| crystal | symmetry | system | experiment | theory | remark | result |
|---|---|---|---|---|---|---|
| cubic Li2AgIn | F-43m | - | volume = 17.74 Å³/atom (diffraction) | r2SCAN+rVV10 | - | mean atomic volume 17.3 A^3/atom |
| tetragonal SrPt2ZnGa | I-4m2 | - | - | r²SCAN | - | electronic density of states near the Fermi level (within about 0.2 eV) 0.410 states/eV per atom; direction-averaged Drude plasma frequency 5.592 eV; intraband plasma frequency ω_p (E ∥ ab) 5.785 eV; c-axis Drude plasma frequency 5.184 eV; bulk resistivity × MFP, directional mean 12.73 10⁻¹⁶ Ω m²; resistivity–mean free path product in the basal plane 11.79 10⁻¹⁶ Ω m² |
| tetragonal Sn2C | I-4m2 | - | - | GGA-PBEsol | - | lowest zone-centre optic mode frequency (negative when imaginary) 27.44 1/cm |
| cubic LiLuNiSn | F-43m | (001) in-plane biaxial strain of -1% | - | DFT-LDA | - | elastic strain energy 1.981 meV atom⁻¹; mean in-plane stress (negative in compression) -2.083 GPa |
| tetragonal ordered HgS0.5Te0.5 | P-4m2 | (001) in-plane biaxial strain of +1% | - | PBEsol+D3(BJ) | - | mean atomic volume 29.0 A^3/atom |
| rhombohedral Li2NaInCl6 | R3 | (10-10) in-plane biaxial strain of -2.4% | - | r2SCAN+D3(BJ) | - | mean atomic volume 20.9 A^3/atom |
| NiAl | C2/m | - | NiAl (Pm-3m): formation enthalpy = -0.623 eV per atom (give or take 0.041, by oxide melt solution calorimetry) | GGA-PBEsol | - | formation energy from the elements -0.60 eV per atom |
| cubic NaLaRuH6 | F-43m | - | - | TM | - | mean atomic volume 10.5 A^3/atom |
| β1-Cu3Al | - | uniaxial [111] strain of -1.5% | - | GGA-PBEsol | - | mean atomic volume 11.9 A^3/atom |
| orthorhombic Al2Sn2Se3S | Fmm2 | - | - | r²SCAN | - | mean atomic volume 25.8 A^3/atom |
| InNbO4 | Cmcm | - | - | GGA-PBEsol | - | G_VRH 34.12 GPa; Young's modulus (Voigt–Reuss–Hill average) 88.20 GPa; ν_H 0.293; longitudinal sound speed in the polycrystalline material 4.781 km/s; isotropic aggregate V_S 2.588 km/s |
| Ta3Se | Pm-3n | - | - | r²SCAN | - | electronic density of states near the Fermi level (within about 0.4 eV) 0.461 states/eV per atom |
| trigonal Zr2TiNbN4 | P3m1 | - | - | GGA-PBEsol | - | bulk modulus K 284 GPa |
| orthorhombic SiO2 | Ibam | pressurized to 6 GPa | SiO2 (P3221) at ambient pressure: volume = 13.03 Å³/atom (diffraction) | HSE06+D3 | - | mean atomic volume 10.9 A^3/atom |
| rhombohedral MgHfN2 | R-3m | - | - | r²SCAN | - | mean atomic volume 11.1 A^3/atom |
| ZnAg3 | Pm-3m | - | - | OFR2 | - | electronic density of states near the Fermi level (within about 0.2 eV) 0.269 states/eV per atom; ⟨v_F⟩ 12.40 10⁵ m/s |
| trigonal GaAlTeS | P3m1 | - | - | optB88-vdW | - | mean atomic volume 26.5 A^3/atom |
| monoclinic InSbF6 | C2/m | under +0.75% shear between [100] and [010] | - | HSE | doubtful: the cell may not be fully relaxed | calculated smallest direct gap 4.899 eV |
| hexagonal RbYO2 | P6_3/mmc | - | - | PET-OMat-S (machine-learned potential) | - | G_VRH 44.21 GPa; Young's modulus (Voigt–Reuss–Hill average) 111.4 GPa; C11 176.2 GPa; C12 50.37 GPa; C13 27.98 GPa; C33 139.2 GPa |
| orthorhombic MoVB4 | Immm | - | - | HSE | - | electronic density of states near the Fermi level (within about 0.2 eV) 0.272 states/eV per atom |
| TaRuCo | P63/mmc | -1.5% uniaxial strain along [0001] | - | HSE | without LO-TO splitting | highest-frequency Γ mode without LO–TO splitting 301 1/cm |
| monoclinic BiNbO4 | C2 | - | BiNbO4 (P-1): volume = 13.55 Å³/atom (diffraction) | r2SCAN+SOC | - | mean atomic volume 15.5 A^3/atom |
| tetragonal Nb2Pd | I4/mcm | lattice parameters set to Nb2Ni values | - | HSE12 | - | lowest zone-centre optic mode frequency (negative when imaginary) 61.02 1/cm |
| MgCd2Zn2Se5 | Imm2 | on the lattice of MgCd2Zn2S5 | - | r²SCAN | - | lowest zone-centre optic mode frequency (negative when imaginary) -25.26 1/cm; relative permittivity ε_r (electronic contribution, averaged over directions) 5.894; directionally averaged long-wavelength refractive index 2.428 |